Bi5TiLa3 (#193) / PBEsol, at 300 K with vibrations / volume at 300 K with vibrations by PBEsol 29.05 Å³ per atom [observed: volume 29.26 Å³/atom (293 K, diffraction)]
L12 hafnium trialuminide / PBEsol, at 300 K with vibrations / volume at 300 K with vibrations by PBEsol 16.87 Å³ per atom